Simulation summary

- Au2CuMg3Y3 (space group P-62m), -1.2% biaxial strain in the (11-20) plane: PET-OMat-S (machine-learned potential) volume per atom 22.2 Å^3/atom
- In2Mg2S3Te2 (space group P-3m1): PET-OMat-S+D3(BJ) (machine-learned potential) volume per atom 25.6 Å^3/atom
- AlB2-type TaB2 (space group P6/mmm): PET-OMat-S (machine-learned potential) volume per atom 9.2 Å^3/atom; vs experiment: volume = 8.90 Å³/atom (diffraction)
- Ni3PO7 (space group R3m): SevenNet-0 (machine-learned potential) (remark: not the ground state) volume per atom 11.3 Å^3/atom
- rocksalt rubidium fluoride, +1% uniaxial strain along [001]: GGA-PBEsol volume per atom 22.2 Å^3/atom; vs experiment: unstrained RbF (Fm-3m): volume = 22.43 Å³/atom (diffraction)
- ordered Sr0.5Ca0.5Te2 (space group P4/nbm): r²SCAN volume per atom 33.4 Å^3/atom
- PbCuO2 (space group Cmmm): SevenNet-l3i5 (machine-learned potential) volume per atom 14.3 Å^3/atom
- Cu2FeNiZr8 (space group P422): EAM (force field) volume per atom 18.0 Å^3/atom